When W3CrO12 in R-3 is calculated with PBE, the crystal density is 6.389 g/cc, the average distance from each atom to its closest neighbor is 1.876 Å, the lattice parameter a is 10.54 Å, the lattice constant c is 6.445 Å and the avg. NN distance at the Cr site (6 neighbors) is 1.844 Å.

When Cs4LiFeBr8 in P4/mmm, no. 123 ((001) in-plane biaxial strain of +3%) is calculated with PET-OMat-S (machine-learned potential), the cell volume per atom is 49.4 Å3/atom.

When ordered Ga0.8Al0.2N in I-4m2, no. 119 ((100) plane strained biaxially by +1.5%, remaining dimensions unchanged) is calculated with PBE, the conduction-band effective mass is 0.16 m0.

In the lab, unstrained TiO2 (anatase, I41/amd) shows a highest zone-centre phonon of 639 cm⁻¹ (powder, Raman). We ran PBEsol on anatase TiO2 in I41/amd (+2% uniaxial strain along [110], other dimensions held) (remark: without LO-TO splitting) and found that its top zone-centre optical mode is 599 cm-1.

We ran PBE on ordered PtRuGe0.5Si1.5 in Pm, no. 6 ((001) in-plane biaxial strain of +1.5%) (remark: doubtful) and found that its DOS within ~0.2 eV of E_F is 0.150 states/eV per atom.

When a sheet of GeSe (germanium selenide) is calculated with PET-OMAD-S (machine-learned potential) (remark: without LO-TO splitting), the top zone-centre optical mode is 229 cm-1.

When Ta3W2Ru5 in P2/m, no. 10 ((001) in-plane biaxial strain of -1%) is calculated with r²SCAN, the DOS within ~0.2 eV of E_F is 0.598 states/eV per atom.

When GeSSe in P-3m1 is calculated with r2SCAN+rVV10 (remark: doubtful: it includes the strain energy of another functional's geometry), the enthalpy of formation is -0.24 eV/atom.

When MnFe2Ni9 in P-3m1, no. 164 is calculated with MEAM (force field), the C44 is 73.51 GPa, the isotropic Poisson ratio (VRH) is 0.303, the longitudinal acoustic velocity (polycrystalline average) is 5.841 km s⁻¹, the aggregate shear-wave velocity V_S is 3.106 km s⁻¹ and the Debye temperature Θ_D from the average sound velocity is 461.0 K.

In the lab, Li2NiW2O8 (P-1) shows a = 4.903, b = 5.597, c = 5.836 Å (powder XRD, on the paper's own axes). When Li2NiW2O8 in P-1 (-1.5% biaxial strain in the (010) plane) is calculated with PBEsol, the lattice parameter a is 4.811 Å, the unit cell dimension b is 5.570 Å, the lattice constant c is 5.708 Å, the crystal density is 7.292 g/cc, the average distance from each atom to its closest neighbor is 1.869 Å and the shortest Ni–X distance (X in the first shell) is 1.980 Å.

When ordered Ge0.625Si0.375 in P3m1, no. 156 (pressurized to 4 GPa) is calculated with GW (G0W0@PBEsol), the computed E_g^dir is 0.921 eV.

When EuZnGe in P63/mmc, no. 194 is calculated with PBE+U, the largest atomic spin magnetic moment is 6.740 μB.

We ran LDA on CaPd in Pm-3m, no. 221 (constrained to the CaHg lattice) and found that its DOS within ~0.2 eV of E_F is 0.417 states/eV per atom.

We ran PBE on TaSbO5 in Cmmm, no. 65 (pressurized to 20 GPa) and found that its cell volume per atom is 16.0 Å3/atom.

In experiments on TaC (face-centred cubic, Fm-3m), the density is 14.4 g/cm³ (theoretical density). We ran PBEsol on TaC (tantalum carbide) in P63/mmc, no. 194 (NiAs-type before relaxation) and found that its crystal density is 13.91 g/cc, its average distance from each atom to its closest neighbor is 2.262 Å, its lattice parameter a is 3.104 Å, its lattice constant c is 5.522 Å and its min. NN distance for Ta is 2.262 Å.

We ran PBEsol on HfNb2N3 in I4/mmm, no. 139 ((110) in-plane biaxial strain of +1.5%) and found that its computed band gap E_g is 0.00 eV.